| Formula | Symmetry | experiment | Method | Remark | Result |
|---|---|---|---|---|---|
| Cu$_{6}$VO$_{8}$Br | No. 225 | - | r²SCAN | - | largest atomic moment 1.57 μB; magnetisation 0.26 T; size of the spin polarisation at Fermi level 100 %; lead of parallel spins over the best other order -5 meV per magnetic atom |
| LiFeCr$_{2}$O$_{8}$ | No. 12 | - | r²SCAN+U | - | largest atomic moment 3.99 μB; magnetisation 0.00 T; lead of parallel spins over the best other order -7.7 meV per magnetic atom |
| KCrCl3 | Cc | - | r²SCAN+U+rVV10 | - | largest atomic moment 3.44 μB; magnetisation 0.00 T; lead of parallel spins over the best other order -15 meV per magnetic atom |
| KMn4AsS3 | Amm2 | - | r²SCANh | - | largest atomic moment 4.11 μB; magnetisation 0.00 T; lead of parallel spins over the best other order -369 meV per magnetic atom |
| K$_{2}$CrCl$_{4}$ (potassium tetrachlorochromate(II)) | No. 123 | - | r²SCAN+U+rVV10 | - | largest atomic moment 3.35 μB; magnetisation 0.00 T; lead of parallel spins over the best other order -28 meV per magnetic atom |
| Sr$_{5}$Mn$_{3}$O$_{8}$ | No. 22 | - | r²SCAN+U | the magnetic order is undecided | largest atomic moment 4.28 μB; magnetisation 0.25 T; lead of parallel spins over the best other order -5 meV per magnetic atom |
| CoV$_{2}$O$_{5}$F$_{2}$ | No. 30 | - | r²SCAN+U | - | largest atomic moment 2.60 μB; magnetisation 0.00 T; lead of parallel spins over the best other order -14 meV per magnetic atom |
| Li$_{6}$ReO$_{6}$ | No. 2 | - | r²SCAN | the magnetic order is undecided | largest atomic moment 0.42 μB; magnetisation 0.10 T; lead of parallel spins over the best other order 0.0 meV per magnetic atom |
| CsMn$_{4}$As$_{3}$ | No. 164 | - | r²SCAN+rVV10 | - | largest atomic moment 4.08 μB; magnetisation 0.00 T; lead of parallel spins over the best other order -311 meV per magnetic atom |
| K$_{4}$AlCr$_{2}$F$_{12}$ | No. 131 | - | r²SCAN+U | the magnetic order is undecided | largest atomic moment 2.92 μB; magnetisation 0.31 T; size of the spin polarisation at Fermi level 100 %; lead of parallel spins over the best other order 0.0 meV per magnetic atom |
| CsCo2Se2 | I4/mmm | ordered moment = 0.772 μB (single crystal, for Co, 10 K, single-crystal neutron diffraction) | r²SCAN | - | largest atomic moment 2.09 μB; magnetisation 0.00 T; lead of parallel spins over the best other order -15 meV per magnetic atom |
| Pb$_{2}$MnF$_{6}$ | No. 12 | - | r²SCAN | - | largest atomic moment 4.12 μB; magnetisation 0.00 T; lead of parallel spins over the best other order -38 meV per magnetic atom |
| FePd$_{2}$Cu$_{2}$Be$_{5}$ | No. 123 | - | r²SCAN | - | largest atomic moment 2.65 μB; magnetisation 0.00 T; size of the spin polarisation at Fermi level 0.0 %; lead of parallel spins over the best other order -3 meV per magnetic atom |
| Cr2MnFe2B2 | Cmmm | - | r²SCAN | the magnetic order is undecided | largest atomic moment 2.97 μB; magnetisation 0.00 T; size of the spin polarisation at Fermi level 0.0 %; lead of parallel spins over the best other order -3 meV per magnetic atom |
| TlCu$_{2}$O$_{2}$ | No. 74 | - | r²SCAN | - | largest atomic moment 0.58 μB; magnetisation 0.00 T; lead of parallel spins over the best other order -6 meV per magnetic atom |
| ordered PrZr$_{0.5}$Ti$_{0.5}$As | No. 115 | - | r²SCAN | 4f moments left out | largest atomic moment 0.35 μB; magnetisation 0.02 T; size of the spin polarisation at Fermi level 0.0 %; lead of parallel spins over the best other order 114 meV per magnetic atom |
| Ti$_{3}$Fe$_{4}$Co$_{8}$ | No. 221 | - | r²SCAN | - | largest atomic moment 3.02 μB; magnetisation 1.24 T; size of the spin polarisation at Fermi level 64 %; lead of parallel spins over the best other order 134 meV per magnetic atom |
| K3MnO3I | P63/m | - | r²SCAN | - | largest atomic moment 2.42 μB; magnetisation 0.00 T; lead of parallel spins over the best other order -156 meV per magnetic atom |
| Fe$_{8}$N$_{7}$ | No. 111 | - | r²SCAN | - | largest atomic moment 3.10 μB; magnetisation 0.00 T; size of the spin polarisation at Fermi level 0.0 %; lead of parallel spins over the best other order -205 meV per magnetic atom |
| CrSiO4 | I41md | - | r²SCAN+U | - | largest atomic moment 1.82 μB; magnetisation 0.45 T; size of the spin polarisation at Fermi level 100 %; lead of parallel spins over the best other order 36 meV per magnetic atom |
| Mn$_{2}$C | No. 58 | - | r²SCAN | - | largest atomic moment 2.55 μB; magnetisation 1.95 T; size of the spin polarisation at Fermi level 13 %; lead of parallel spins over the best other order 75.1 meV per magnetic atom |
| Na$_{4}$MnOF$_{4}$ | No. 129 | - | r²SCAN+U | - | largest atomic moment 4.22 μB; magnetisation 0.00 T; lead of parallel spins over the best other order -40 meV per magnetic atom |
| Ba4Fe2S4I5 | I4/m | - | GGA-PBE | - | largest atomic moment 2.44 μB; magnetisation 0.02 T; lead of parallel spins over the best other order -172 meV per magnetic atom |
| Ca$_{4}$Gd$_{3}$At$_{17}$ | No. 12 | - | r²SCAN | the magnetic order is undecided | largest atomic moment 7.03 μB; magnetisation 0.07 T |